DFT results

At the GLLB-SC level, fluorite CdF2 (space group Fm-3m) shows a conduction-band effective mass of 0.47 m₀. In experiments on CdF2 (Fm-3m), the electron mass is 0.4 m_e. At the B3PW91 level, sphalerite-type CdTe ((001) in-plane biaxial strain of +1.5%, no out-of-plane cell relaxation) shows a calculated lowest direct band-gap energy E_dir of 1.715 eV. Experiment gives unstrained CdTe (zincblende, F-43m) a band gap of 1.43 eV (298 K). According to Vashishta (force field), zinc blende InP (space group F4̄3m) (ε_[111] = +2%, uniaxial) (remark: without LO-TO splitting) has a highest optical phonon frequency at Γ of 315 cm⁻¹. In experiments on unstrained InP (zinc blende (B3), F-43m), the highest zone-centre phonon is 306.9 cm⁻¹ (confocal micro-Raman). According to SCAN, perovskite CsCdF₃ has a calculated bandgap energy of 4.0 eV.